[HSE06@PBE] W3MoS8 in Pmm2, neutral S vacancy (site 3 of 4), 24-atom cell: computed width of the largest electronic gap close to EF = 0.967 eV, computed electronic gap between occupied and empty levels = 0.967 eV [lab value: Mo0.25W0.75S2 (alloy, P63/mmc): band gap = 2.27 eV (1 layer, 300 K, scanning tunnelling spectroscopy)]
[MACE-MPA-0 (machine-learned potential)] tetragonal ScLa in P4/mmm: polycrystalline shear modulus in the Voigt-Reuss-Hill approximation = 19.42 GPa, polycrystalline Young's modulus (Hill) = 49.25 GPa, Poisson's ratio from the Hill-averaged bulk and shear moduli = 0.268, polycrystalline longitudinal sound velocity = 3.523 km s⁻¹, shear sound speed (polycrystalline) = 1.982 km s⁻¹, θD from elastic constants = 209.3 K
[GGA-PBEsol] rhombohedral BiPbAg2Li4(11-20) surface in R3m, slab thickness = 7.1 Å: workfunction = 4.0 eV
[GGA-PBEsol] GaAlBi2 in P3m1, (11-20) surface, 11.2 Å film: ionization potential (IP) = 4.4 eV
[r2SCAN+D3(BJ)] trigonal Al2InN2As(11-20) surface in P3m1, slab thickness = 5.2 Å: surface formation energy = 1.1 J m⁻²
[optB88-vdW] cubic PbCd3Se4 in Pm-3m: formation energy per atom = -0.5 eV/atom
[DFT-LDA] NbW2MoS8 in P3m1, neutral S vacancy (site 8 of 8), 36-atom cell, from the pure elements (remark: doubtful: it includes the strain energy of another functional's geometry): formation enthalpy = 3.7 eV
[MACE-MPA-0 (machine-learned potential)] hexagonal Pd2Si: atomic volume = 14 Å^3/atom [lab value: volume = 13.94 Å³/atom (diffraction)]